First-principles data

Na5MgAg2O4 in P1, no. 1 (pair in the middle configuration) was studied in PET-OMAD-S (machine-learned potential), where its pair interaction energy (negative = attractive) equals 0.648 eV.

Within PBE0, mercury substituting for indium (site 1 of 3) in In3AlS6 in R3, no. 146 (1 out of 9) is found to have a calculated largest Eg near the Fermi energy of 1.363 eV, a calculated E_gap (HOMO-LUMO) of 0.000 eV, a cell spin magnetic moment of 0.987 Bohr magnetons and a maximum local spin moment of 0.115 Bohr magnetons.

Hf4ZrSe10 in C2/m, no. 12 was studied in rev-vdW-DF2, where its atomic volume equals 24.9 Å3/atom.

orthorhombic tridymite (silica) in C222_1, no. 20 was studied in PBE, where its atomic volume equals 14.8 Å3/atom. Experimentally, it has a volume of 15.08 Å³/atom (diffraction).

BaCd2CTe in P3m1 was studied in PBE, where its bulk modulus K equals 44 GPa.

RhAl3 (1 1 0) in P4/mmm, no. 123 (6.1 Å thick film) was studied in PBE, where its electronic DOS in a window of about ±0.2 eV centered on the Fermi energy equals 0.654 states/eV per atom.

cubic cesium iodide (1 1 0) (13.2 Å thick film) was studied in r²SCAN, where its EA equals 1.13 eV. When CsI (Pm-3m) is measured, the electron affinity is 0.1 eV.

Within PBE, InGa2AlSb4 in Cm, no. 8 is found to have a vL (polycrystal) of 3.897 km/s, an isotropic aggregate VS of 2.241 km/s and a Debye temperature ΘD from the average sound velocity of 234.4 K.

MgCdZn2O4 in Pm, no. 6 was studied in PBE, where its average distance between Mg and its 4 nearest neighbours equals 2.020 Å and its average distance between Cd and its 4 nearest neighbours equals 2.201 Å.

Within PW91, the (10-10) surface of C14 Laves phase KAu2 in P63/mmc (5.0 Å film) (remark: doubtful: it includes the strain energy of another functional's geometry) is found to have a surface energy of 0.33 J m⁻².

lithium fluoride (LiF) was studied in HSE06@PBE, where its calculated direct band gap equals 11.44 eV. In the lab, it shows a band gap of 14.0 eV (approximate value).

A two-dimensional (2D) nanosheet of MoW3S8 was studied in GFN1-xTB (tight binding) (remark: doubtful: the cell and its end members may not have kept one structure), where its mixing enthalpy ΔH_mix with respect to WS2 and MoS2 in the same 2D structure equals -2.482 meV/atom.

WC-type tantalum nitride was studied in WC, where its electronic DOS in a window of about ±0.4 eV centered on the Fermi energy equals 0.058 states/eV per atom.

Within PBE, Al substituting for Sn (next to 2 Au and 4 Cu) in AuCu3Sn4 in P2/m (1 in 16) is found to have a substitution energy E_sub of -0.07 eV.

The (111) surface of PbF2 in Fm-3m (3.5 Å film) was studied in PET-MAD-S 1.6 (machine-learned potential), where its surface energy equals 0.40 J m⁻².

Neutral interstitial silicon in Zn2SnSiO6 in R3, no. 146 (relative to the pure elements, supercell of 40 atoms) was studied in PBE (remark: doubtful), where its defect formation energy equals 3.25 eV.